## La10Cu7O22 (Cmmm, orthorhombic)
r2SCAN+U+rVV10 results
calculated E_gap: 0.31 eV

## Al18AsN17 (I-42d, tetragonal)
HSE06 results
calculated E_gap: 3.21 eV

## germanium(II) selenide (Ama2, orthorhombic)
r2SCAN+D4 results
calculated E_gap: 0.46 eV
observed: GeSe (orthorhombic, Pnma): band gap 1.16 eV

## Cs4TlPb2SbF12 (R-3, rhombohedral)
HSE06 results
calculated E_gap: 4.43 eV

## SbS (P-3m1, trigonal)
r2SCAN+D4 results
calculated E_gap: 0.00 eV

## Na4Ag4GaAl7O16 (P3m1, trigonal)
HSE06 results
calculated E_gap: 3.55 eV

## Ti2GeO6 (Pnnm, orthorhombic)
HSE06 results
calculated E_gap: 3.33 eV

## GaGe2Si15Te2 (Cmc21)
r2SCAN+D4 results
calculated E_gap: 0.11 eV

## WSeS (P-6m2)
HSE06 results
calculated E_gap: 1.19 eV
observed: WSeS (P3m1): optical gap 1.89 eV (film, 1 layer, 4 K, reflectance contrast and photoluminescence)

## La4Mn3O12 (C2/m, monoclinic)
HSE06 results
calculated E_gap: 3.54 eV

## Bi5NiPd10Te7 (Cm, monoclinic)
r2SCAN results
calculated E_gap: 0.00 eV

## NaAg2AlF6 (P21/c, monoclinic)
HSE06 results
calculated E_gap: 4.43 eV

## CuSb2Te (P-3m1, trigonal)
r2SCAN+D4 results
calculated E_gap: 0.00 eV

## Ti2SnO6 (P321, trigonal)
HSE06 results
calculated E_gap: 3.81 eV

## Sn2PBr (R-3m, rhombohedral)
HSE06 results
calculated E_gap: 0.00 eV

## K12BiNb3O16 (R3m, rhombohedral)
HSE06 results
calculated E_gap: 3.49 eV

## CaNi15Zn24 (P-1, triclinic)
r2SCAN results
calculated E_gap: 0.00 eV

## CsThAgPo3 (Cmcm, orthorhombic)
HSE06 results
calculated E_gap: 1.49 eV

## TlCaAl3Si5O16 (P-1)
HSE06 results
calculated E_gap: 5.80 eV

## ZnMnSnO4 (P4122, tetragonal)
r2SCAN results
calculated E_gap: 0.38 eV

## Cs4Ga3BTe8 (Cc, monoclinic)
HSE06 results
calculated E_gap: 1.87 eV

## Zr4SeS7 (P3m1, trigonal)
HSE06 results
calculated E_gap: 1.73 eV

## NaCaSb (P4/nmm)
HSE06 results
calculated E_gap: 1.53 eV

## Mg2ZnTeSe2 (Imm2, orthorhombic)
r2SCAN+rVV10 results
calculated E_gap: 2.48 eV

## In4AsP3 (Amm2, orthorhombic)
HSE06 with spin-orbit coupling results
calculated E_gap: 1.05 eV

## FePtP6 (Pn-3, cubic)
HSE06 results
calculated E_gap: 0.50 eV

## molybdic anhydride (P213, cubic)
HSE06 results
calculated E_gap: 3.57 eV
observed: MoO3 (orthorhombic layer structure, Pbnm, Pnma): band gap 3.05 eV (298 K)

## BaScON (P4/nmm, tetragonal)
HSE06 results
calculated E_gap: 1.77 eV

## Mg5TeSe2S2 (I-4m2, tetragonal)
HSE06 results
calculated E_gap: 2.58 eV

## Mg7Si6PoF42 (R-3)
HSE06 results
calculated E_gap: 7.52 eV

## Ga3PSe3 (C2221, orthorhombic)
HSE06 results
calculated E_gap: 2.12 eV

## RuPd4Al4Sn2 (P-3m1)
r2SCAN results
calculated E_gap: 0.00 eV